Computed values

According to r2SCAN, Ce₂OC₂N₄ in C2/c has a volume of 13 Å³ per atom. According to r2SCAN, InAu₂AgSr in I4̄m2 has a volume of 24 Å³ per atom. At the r2SCAN level, Ga₄MgY₅ in P4/mmm shows a volume of 24 Å³ per atom. According to r2SCAN, RhY₅Se₄ in I4/mmm has a volume of 24 Å³ per atom. At the r2SCAN level, ZnSc₃N in Pm3̄m shows a volume of 17 Å³ per atom. At the r2SCAN level, Ti2Ge in P4/nmm shows a volume of 16 Å³ per atom. At the r2SCAN+rVV10 level, YbTe₂ in P4/nmm shows a volume of 29 Å³ per atom. According to r2SCAN+rVV10, C₂H₈NO₃P in P2₁2₁2₁ has a volume of 8 Å³ per atom. In experiments on it, the volume is 8.75 Å³/atom (150 K, diffraction). According to r2SCAN+U, Ba2CuUO6 in I4/mmm has a volume of 15 Å³ per atom. According to r2SCAN, CuMg₂N in Cmcm has a volume of 13 Å³ per atom. At the r2SCAN level, Rh₅Zr₃ in Cmcm shows a volume of 16 Å³ per atom. According to r2SCAN, CuLuPbSe₂S in Cmcm has a volume of 22 Å³ per atom. According to r2SCAN, Ga₂Zn₃Y₃ in Cmcm has a volume of 21 Å³ per atom. According to r2SCAN+rVV10, InSb3Te6 in P21/m has a volume of 34 Å³ per atom. According to r2SCAN, Ag₄LaBa₃ in P4/mmm has a volume of 32 Å³ per atom. At the r2SCAN level, ScZr2Co in P4mm shows a volume of 20 Å³ per atom.